Calculated properties

Formula; Space group; System; Functional; Remark; Calculated bandgap energy [eV]; measured
Rb2AgSb; Cmcm; -; vdW-DF-cx; -; 1.29; -
cubic CaSiO3 perovskite; Pm-3m; -; LDA; -; 4.32; -
CdPtF6; R-3; -; HSE06; -; 4.35; -
RbGeH3; P21/m; -; HSE06; -; 3.23; -
MoCr7; I4/mmm; -1% equibiaxial strain in (001); HSE06; -; 0.00; -
K3BrCl2F6; C2/m; -; LDA; -; 2.95; -
zinc-blende BAs; -; +1.12% [110]/[001] shear strain; GFN1-xTB (tight binding); -; 1.20; unstrained BAs (cubic (zinc blende), F-43m): band gap = 1.82 eV (single crystal, 300 K, UV-visible absorption)
Pt2CuAl4; P4/mmm; -; HSE06; -; 0.00; -
Cs2InBiCl6; Fm-3m; -; evGW0@r2SCAN; -; 2.79; -
In5NP2As2; R3m; -1.6% equibiaxial strain in (0001); r2SCAN50; -; 1.36; -
cubic ScF3; -; -; GW (G₀W₀@HSE06); -; 11.78; -
CsLi2BiBr6; R-3; +1% equibiaxial strain in (10-10); HSE03; -; 4.02; -
NaLiSc2Te4; I-4; lattice parameters set to NaLiGa2Te4 values; r2SCAN; -; 2.16; -
MgY2SiO6; I4/m; -; r2SCAN; -; 4.19; -
MnTe2; P63/mmc; -; HSE06; not the ground state; 0.00; -
Lu4CS3; I4/mmm; on the lattice of Sc4CS3; LDA; -; 0.00; -